First-principles data

Formula, Symmetry, Case, Functional, Remark, Result, measured
Hg3MgS2Se2, Fmm2, -, r2SCAN meta-GGA, -, Debye characteristic temperature from elastic data 169.7 K, -
C2H12Ga2N2, P21/c, at 2 GPa, r2SCAN+D3(BJ), doubtful, hole eff. mass (directional harmonic avg.) 2.135 m₀, -
Sn4GeTe5, R-3m, -, rMS-RPBEl, doubtful: it includes the strain energy of another functional's geometry, formation energy per atom -0.22 eV/atom, -
gamma-PbGe4O9, -, under uniaxial strain of +3.6% in the [100] direction, evGW0@PBEsol, "doubtful: the k-points may have missed a band edge, or a crossing of bands", calculated band gap 5.36 eV, -
NiCo4Ir3, P4mm, -, DFT (PBEsol), -, density 15.30 g cm⁻³; mean nearest-neighbor separation 2.511 Å; unit-cell edge length a 2.607 Å; cell parameter along the c axis 13.91 Å; average of the 12 shortest interatomic distances from the Ni site 2.592 Å, -
V2Pd3S8, P-3m1, -, r2SCAN+D3(BJ), -, effective mass of electrons 0.88 m₀, -
ZnSn2N, P63/mmc, lattice fixed to that of Ti2ZnN, DFT-LDA, -, density of states N(E) averaged over approximately E_F ± 0.2 eV 0.311 states/eV per atom, -
ZnAuNi2, P4/mmm, -, PET-OMat-S (machine-learned potential), without LO-TO splitting, ω_max(Γ) 230 cm^-1, -
Rh2La2MgLiSi4, C222, -, HSE06 hybrid DFT, -, density of states N(E) averaged over approximately E_F ± 0.2 eV 0.462 states/eV per atom, -
YBi2S4Cl, C2/m, pressure: 1.5 GPa, SCAN, -, "calculated direct gap E_g,dir 2.158 eV", -
MgCdZn4S6, P3m1, -, DFT (PBEsol), -, effective mass of electrons 0.18 m₀, -
BiLi9Sb2, Immm, under biaxial strain of +1.5% in the (001) plane, DFT-LDA, -, hole eff. mass (directional harmonic avg.) 0.265 m₀, -
Nb2GaAlO8, Cm, under uniaxial strain of +1% in the [001] direction, DFT (PBEsol), -, calculated band gap 3.47 eV, -
Ir3Al5Rh, Imm2, lattice fixed to that of RhCo5Ir3, EV93, -, calculated band gap 0.00 eV, -
Au5Mo, Cmmm, -, DFT (PBEsol), not the ground state, magnetic moment 0.30 μ_B/atom, -
PtRuF6, P312, -, r2SCAN meta-GGA, -, density of states N(E) averaged over approximately E_F ± 0.2 eV 0.386 states/eV per atom; largest local magnetic moment (spin contribution) 0.635 μB, -
MoRe3O12, Pmmm, -, MACE-MPA-0 (machine-learned potential), without LO-TO splitting, ω_max(Γ) 839 cm^-1, -
Cd7Gd3, Cmmm, -, DFT (PBEsol), -, magnetic moment 2.16 μ_B/atom, -
TiSiO4, Cmmm, -, MACE-MPA-0 (machine-learned potential), without LO-TO splitting, ω_max(Γ) 833 cm^-1, -
monoclinic TaInO4, -, under biaxial strain of +2% in the (010) plane, mBEEF, -, mean atomic volume 12.4 Å³/atom, unstrained TaInO4 (P2/c): volume = 11.98 Å³/atom (diffraction)
Ta4Mo3Ir, Pmmm, "+2.4% biaxial strain in the (001) plane, other dimensions held", r2SCAN+SOC, -, "density of states N(E) averaged over approximately E_F ± 0.2 eV 0.561 states/eV per atom; energy relative to the unstrained structure 31.43 meV atom⁻¹; average in-plane normal stress (+ tensile, − compressive) 12.03 GPa", -
CoPd3, P63/mmc, -, DFT-LDA, -, density of states N(E) averaged over approximately E_F ± 0.2 eV 1.526 states/eV per atom; near-E_F spin polarization -71.50 %; largest local magnetic moment (spin contribution) 2.032 μB, "CoPd3 (phase not stated): ordered moment = 1.92 μB (for Co, neutron diffraction)"
Li2SrSiTe4, I222, -, SOGGA, -, min. optical phonon freq. at Γ (imag. as negative) 45.67 cm^-1, -
Na2K2PoTe, P4/nmm, -, DFT (PBEsol), -, Voigt–Reuss–Hill shear modulus 9.27 GPa; isotropic Young's modulus in the Voigt–Reuss–Hill (VRH) scheme 23.54 GPa; elastic stiffness coefficient c11 31.80 GPa; elastic stiffness coefficient c12 6.04 GPa; elastic stiffness coefficient c13 12.48 GPa, -
Sn2CaRb2Se4, C2/m, -, PET-OMat-S (machine-learned potential), without LO-TO splitting, ω_max(Γ) 205 cm^-1, -
Al3GaTi2, R-3m, lattice fixed to that of Hf2GaAl3, HSE03, -, Voigt–Reuss–Hill shear modulus 75.38 GPa; isotropic Young's modulus in the Voigt–Reuss–Hill (VRH) scheme 173.1 GPa; elastic stiffness coefficient c11 183.4 GPa; elastic stiffness coefficient c12 30.21 GPa; elastic stiffness coefficient c13 33.11 GPa; elastic stiffness coefficient c33 178.2 GPa, -
VTaCuO6, P1, -, LDA+U, not the ground state, magnetic moment 0.11 μ_B/atom, -
TiHf3C2S2, P-3m1, "P-3m1-ordered, unlike-pair fraction 20%", TASK, -, density of states N(E) averaged over approximately E_F ± 0.4 eV 0.222 states/eV per atom, -
1T-HfS2, P-3m1, +2% uniaxial strain along [0001], rev-vdW-DF2, -, effective mass of electrons 0.56 m₀, -
V3S4Se2, P3m1, -, rVV10, -, density of states N(E) averaged over approximately E_F ± 0.2 eV 0.424 states/eV per atom; near-E_F spin polarization -38.59 %; largest local magnetic moment (spin contribution) 0.856 μB, -
C3H6NSb, C2/c, pressure: 4 GPa, BEEF-vdW, -, calculated band gap 3.35 eV, -
AlLiO2, P63/mmc, pressure: 4 GPa, HSE06 hybrid DFT, -, unit-cell edge length a 2.835 Å; cell parameter along the c axis 10.83 Å; density 2.904 g cm⁻³; mean nearest-neighbor separation 1.774 Å; distance from oxygen to the closest atom in its first coordination shell 1.729 Å; longest O–X distance (X = first-shell neighbor) 1.907 Å, AlLiO2 (phase not stated) at ambient pressure: density = 2.554 g/cm³